First-principles data

- tetragonal Mg4La5Al in P4/mmm, (110) surface plane, 10.9 Å film: BEEF-vdW electronic density of states near the Fermi level (within about 0.2 eV) 1.127 states/eV per atom
- Ga2SeTe2 in Cc, (010) surface, 14.0 Å film: HSE06 computed electronic band gap 1.5 eV; vs experiment: bulk Ga2SeTe2 (defect zincblende with ordered vacancy planes, F-43m): band gap 1.22 eV (optical transmission and reflectance)